DFT results

Crystal & Symmetry & Case & Theory & Calculated E$_{g}$ [eV] & observed \\
\hline
rock-salt BeO & - & - & HSE06@PBE & 10.3 & BeO (P63mc): band gap = 10.59 eV (ground-state structure, not zinc-blende) \\
B2AsSb & R3m & +4.5% biaxial strain in the (11-20) plane, other dimensions held & PBE & 0.5 & - \\
tetragonal AlB$_{3}$N$_{4}$ & P$\bar{4}$m2 & -0.75% (100) biaxial strain & LDA & 3.1 & - \\
TiGeO4 & Cmmm & - & HSE06 & 2.9 & - \\
cubic HfAu$_{2}$Ga & Fm$\bar{3}$m & - & r²SCAN & 0.0 & - \\
CaMg2Sb2 & P-3m1 & -0.5% biaxial strain in the (0001) plane & PBEsol & 0.7 & - \\
RbLiSe & P4/nmm & - & LDA & 2.4 & - \\
In & I4/mmm & +4.5% shear strain between [001] and [100] & PBEsol & 0.0 & unstrained In (I4/mmm): band gap = 0 eV (a metal, no gap) \\
tetragonal VCd$_{3}$ & I4/mmm & - & WC & 0.0 & - \\
tetragonal GaAl$_{2}$N$_{3}$ & I4/mmm & under biaxial strain of -2.25% in the (100) plane, other dimensions fixed & PBE0@PBE & 5.1 & GaAl2N3 (alloy, P63mc): band gap = 4.87 eV (film, optical transmittance and reflectance) \\
marcasite-type FeSe$_{2}$ & - & -1% [001] uniaxial strain & HSEsol & 1.4 & unstrained FeSe2 (Pnnm): band gap = 0.9 eV \\
rutile SnO$_{2}$ & P4$_{2}$/mnm & -0.5% [001] uniaxial strain & HSE06@PBE & 2.8 & unstrained SnO2 (rutile, P42/mnm): band gap = 3.5 eV \\
zinc-blende AlP & - & -1.5% (001) biaxial strain & GW (G0W0@PBE) & 2.2 & unstrained AlP (F-43m): band gap = 2.45 eV (300 K, indirect) \\
Be2ZnCu3 & P-3m1 & - & LDA & 0.0 & - \\
ZB GaAs & - & +2.4% [110] uniaxial strain & LDA & 0.3 & unstrained GaAs (zincblende, F-43m): band gap = 1.42 eV (300 K, spectroscopic ellipsometry) \\
beta-cristobalite SiO2 & I-42d & at 2 GPa & HSE06@PBE & 8.0 & SiO2 (quartz, P3121) at ambient pressure: band gap = 9.0 eV (approximate) \\
Sr2ZnN2 & I4/mmm & on the lattice of Ca2ZnN2 & HSE06@PBE & 1.6 & - \\
trigonal BeZnSeTe & P3m1 & -1.5% (0001) biaxial strain & LDA & 1.4 & - \\
rhombohedral ScAlN$_{2}$ & R$\bar{3}$m & same cell size and shape as InAlN$_{2}$ & PBEsol & 0.8 & - \\
L12 TiPd3 & Pm-3m & on the lattice of TiZn3 & LAK & 0.0 & - \\
Al2SbP & P-4m2 & - & GLLB-SC & 1.3 & - \\
rhombohedral GaAlN$_{2}$ & R$\bar{3}$m & same cell size and shape as InAlN$_{2}$ & PBEsol & 1.1 & - \\
trigonal Pd$_{2}$CuIn & P3m1 & - & optB88-vdW & 0.0 & - \\
Al3P2Sb & I-4m2 & +0.8% biaxial strain in the (001) plane & HSE06@PBE & 1.6 & - \\